First-principles data

DFT-r2SCAN gives HfCu$_{4}$Ag (F-43m) a net spin moment of 0.0 μB per atom. DFT-HSE06 gives CdGaAlSnP$_{4}$ (I-4) a mean atomic volume of 23 Å³ per atom. DFT-r2SCAN gives Sn2GeO6 (Pbcn) a heat of formation of -1.8 eV atom⁻¹. DD-RSH-CAM with spin-orbit coupling predicts that Zn$_{2}$TiGeN$_{4}$ (I-4) has a calculated band-gap energy of 4.4 eV. DFT-r2SCAN gives Co$_{3}$NiBe$_{4}$ (Im-3m) a heat of formation of -0.3 eV atom⁻¹. DFT-HSE06 gives GeS2 (Fdd2) a mean atomic volume of 29 Å³ per atom. As measured, GeS2 (Fdd2) has a volume of 24.82 Å³/atom (diffraction). DFT-HSE06 predicts that Li$_{2}$HgZnGa$_{2}$S$_{6}$ (C2) has a calculated band-gap energy of 2.9 eV. DFT-r2SCAN predicts that BaPt$_{3}$Al$_{2}$ (P6/mmm) has a mass density of 11.30 g cm⁻³, an energy above the convex hull of competing phases of 5 meV atom⁻¹, a cohesive energy E$_{c}$ of 5.41 eV atom⁻¹ and a density of states at the Fermi energy of 0.36 per eV per atom. DFT-HSE06 predicts that ClO3F (R3m) has a calculated band-gap energy of 6.8 eV. rev-vdW-DF2 predicts that Tl$_{2}$CaSe$_{2}$ (Ibam) has a mass density of 6.29 g cm⁻³ and an energy above the convex hull of competing phases of 189 meV atom⁻¹. r²SCAN+rVV10 gives the (11-23) face of (XeF$_{2}$)(TeF$_{6}$) (R-3) a surface formation energy of 0.1 J m-2. DFT-r2SCAN predicts that LiMo$_{2}$O$_{6}$ (P4$_{2}$/mnm) (remark: the magnetic order is undecided) has a net spin moment of 0.0 μB per atom. DFT-HSE06 gives CsNa$_{2}$Hf$_{6}$N$_{9}$ (C2/m) a calculated band-gap energy of 2.6 eV. DFT-HSE06 predicts that CH$_{3}$NH$_{3}$TlGe$_{2}$Cl$_{6}$ (P1) (carriers: holes) has a minimum effective mass of holes over all directions at the HSE06 level of 0.42 mₑ, a HSE06 hole effective mass along the heaviest direction of 1.39 mₑ, an assured hole DOS mass m$_{dh}$ calculated with the HSE06 hybrid functional of 0.78 mₑ, a N$_{v}$*K* for holes (HSE06) of 1.1, an assured hole Fermi surface complexity factor (HSE06) of 1.1 and a minimum vertical separation between the two highest valence bands near the VBM (HSE06) of 0.78 eV. DFT-r2SCAN gives a neutral O monovacancy in Ga$_{2}$Al$_{4}$O$_{9}$ (C2/m) (O-rich) a formation energy of 4.5 eV. band alignment in G0W0 (on r²SCAN's bands) predicts that the (001) face of ZrVReO$_{8}$ (P2$_{1}$) has an IP (G0W0) of 9.82 eV and an EA (G0W0, most stable surface) of 6.27 eV. DFT-r2SCAN gives TaW3 (C2/m) a mass density of 18.62 g cm⁻³, an energy above the convex hull of competing phases of 2 meV atom⁻¹, a cohesive energy E$_{c}$ of 8.06 eV atom⁻¹ and a density of states at the Fermi energy of 0.34 per eV per atom. DFT-r2SCAN gives La$_{2}$PtGe (P2$_{1}$/m) a heat of formation of -1.1 eV atom⁻¹. band alignment in G0W0 (on r²SCAN's bands) gives the (101) face of tetragonal thallium(I) pertechnetate a G0W0 ionization potential of the most stable surface of 7.25 eV and an EA (G0W0) of 3.24 eV. TASK predicts that Be$_{2}$Ga$_{2}$Al$_{4}$O$_{11}$ (C2/c) has a calculated TASK lowest direct band gap minus fundamental band gap of 0.06 eV. DFT-r2SCAN predicts that CsAg$_{2}$Te$_{2}$ (I4/mmm) (slab: large) (remark: −0.15 eV on another face) has a r²SCAN relative adsorption energy ΔΔE_ads(COOH − HCOO) of 0.2 eV. DFT-r2SCAN predicts that BaGeC (Cmcm) has a mean atomic volume of 25 Å³ per atom. DFT-r2SCAN predicts that NaMgZn$_{2}$GaO$_{5}$ (P2$_{1}$) has a mass density of 4.44 g cm⁻³, an energy above the convex hull of competing phases of 40 meV atom⁻¹ and a cohesive energy E$_{c}$ of 4.29 eV atom⁻¹. r²SCAN+U predicts that cuprous phosphate (P-43n) has a mean atomic volume of 11 Å³ per atom. DFT-r2SCAN gives a neutral Ga monovacancy in half-Heusler TaPtGa (Ga-rich) a formation energy of 4.5 eV. DFT-r2SCAN gives RbTi$_{3}$N$_{4}$ (P2$_{1}$/m) a mass density of 3.67 g cm⁻³, an energy above the convex hull of competing phases of 11 meV atom⁻¹, a cohesive energy E$_{c}$ of 5.75 eV atom⁻¹ and a density of states at the Fermi energy of 0.28 per eV per atom. r²SCAN+U predicts that CaPbFeAlO$_{5}$ (P2$_{1}$2$_{1}$2$_{1}$) has a largest atomic magnetic moment of 3.91 μB, a saturation magnetic polarisation J$_{s}$ of 0.00 T and a magnetic energy difference ΔE = E$_{other}$ − E$_{FM}$ (lowest-energy other order) of -191 meV per magnetic atom. DFT-r2SCAN predicts that Zr$_{4}$Al$_{2}$C$_{5}$ (P-3m1) has an incompressibility of 198 GPa. DFT-r2SCAN predicts that ScGa$_{3}$O$_{6}$ (R3) has a mass density of 5.73 g cm⁻³, an energy above the convex hull of competing phases of 48 meV atom⁻¹ and a cohesive energy E$_{c}$ of 5.44 eV atom⁻¹. DFT-HSE06 predicts that Hf$_{2}$ZrO$_{6}$ (P-31m) has a calculated minimum vertical gap between the valence and conduction bands of 5.42 eV and a calculated E$_{g}$^SOC of 5.12 eV. DFT-r2SCAN gives LiRhSi2O6 (C2/c) a mass density of 4.17 g cm⁻³, an energy above the convex hull of competing phases of 31 meV atom⁻¹ and a cohesive energy E$_{c}$ of 5.71 eV atom⁻¹. DFT-HSE06 predicts that Cr2TeO6 (P42/mnm) (element: H) has an average binding energy of interstitial H of 0.43 eV, a relative volume change on filling with hydrogen of 14.0 % and a calculated bandgap of the H-filled structure of 3.61 eV.